Crystal, Symmetry, Case, Theory, Remark, Result, expt.
HfZrTiN₃, "P3m1, trigonal", uniaxial strain ∥ [112̄0]: +2.4%, PBEsol, -, electronic density of states near the Fermi level (within about 0.2 eV) 0.346 states/eV per atom; strain energy Es 7.087 meV/atom; uniaxial stress (tension positive) 8.848 GPa, -
Ba₂VNbO₆, "P4/mmm, tetragonal", "+1.5% [001] uniaxial strain, lateral dimensions fixed", PBEsol, doubtful: the differences between the cells may be largely numerical noise or rounding, electronic density of states near the Fermi level (within about 0.2 eV) 0.285 states/eV per atom, -
NbWS₃Te, "P3m1, trigonal", ε_biax = -1.5% in the (0001) plane, PBE, -, electronic density of states near the Fermi level (within about 0.2 eV) 0.482 states/eV per atom, -
Nb₂Cr₂CN, "P4mm, tetragonal", "(001) plane strained biaxially by -2.25%, remaining dimensions unchanged", SCAN, -, electronic density of states near the Fermi level (within about 0.2 eV) 0.344 states/eV per atom, -
Sn₂Si₃C₄Ge, "P3m1, trigonal", "(0001) plane strained biaxially by -2.25%, remaining dimensions unchanged", LDA, -, electronic density of states near the Fermi level (within about 0.2 eV) 0.143 states/eV per atom, -
LaYTi₂O₆, "P4/mmm, tetragonal", -, LDA, -, electronic density of states near the Fermi level (within about 0.2 eV) 0.365 states/eV per atom, -
ZrSi2Nb2N5, R3m, -, LDA, doubtful, electronic density of states near the Fermi level (within about 0.2 eV) 0.347 states/eV per atom, -
TiTaSiGe, Pmmn, +1.2% biaxial strain in the (100) plane, PBE, -, electronic density of states near the Fermi level (within about 0.2 eV) 0.461 states/eV per atom; strain energy Es 2.712 meV/atom; mean in-plane normal stress in the tension-positive convention 2.363 GPa, -
MnRu2CoGe2, P3m1, on the lattice of MnFe2CoGe2, LDA, -, electronic density of states near the Fermi level (within about 0.2 eV) 0.493 states/eV per atom; spin polarization ratio near the Fermi energy 53.26 %; maximum atom-resolved spin moment 2.795 μB, -
hcp Ni, -, uniaxial strain ∥ [11̄00]: +1.6%, r2SCAN, -, electronic density of states near the Fermi level (within about 0.2 eV) 1.573 states/eV per atom; spin polarization ratio near the Fermi energy -81.42 %; maximum atom-resolved spin moment 0.698 μB; strain energy Es 2.696 meV/atom; uniaxial stress (tension positive) 4.788 GPa, "unstrained Ni (Fm-3m): ordered moment = 0.62 μB (for Ni, neutron scattering)"
ZrMnNi₂, "Amm2, orthorhombic", -, AM05, -, electronic density of states near the Fermi level (within about 0.2 eV) 0.785 states/eV per atom; Fermi-surface average of vF 2.540 10⁵ m/s; spin polarization ratio near the Fermi energy -8.25 %; maximum atom-resolved spin moment 3.478 μB, -
Y₃Hf₃CoHg₂, "Amm2, orthorhombic", "-2.4% [010] uniaxial strain, lateral dimensions fixed", PBEsol, -, electronic density of states near the Fermi level (within about 0.2 eV) 1.278 states/eV per atom; strain energy Es 4.465 meV/atom; uniaxial stress (tension positive) -2.622 GPa, -
rock-salt ScN, Fm-3m, -1% biaxial strain in the (001) plane, PBEsol, -, electronic density of states near the Fermi level (within about 0.2 eV) 0.033 states/eV per atom; strain energy Es 3.655 meV/atom; mean in-plane normal stress in the tension-positive convention -5.109 GPa, -
RbO, "F4̄3m, cubic", -, rSCAN, -, electronic density of states near the Fermi level (within about 0.2 eV) 4.841 states/eV per atom; Fermi-surface average of vF 0.614 10⁵ m/s, -
B2 VRu, Pm-3m, "+2% biaxial strain in the (001) plane, other dimensions held", LDA, -, electronic density of states near the Fermi level (within about 0.2 eV) 1.611 states/eV per atom; Fermi-surface average of vF 2.998 10⁵ m/s; strain energy Es 18.92 meV/atom; mean in-plane normal stress in the tension-positive convention 11.35 GPa, -
SbAl2BN4, Cm, at 5 GPa, optB88-vdW, -, electronic density of states near the Fermi level (within about 0.2 eV) 0.111 states/eV per atom, -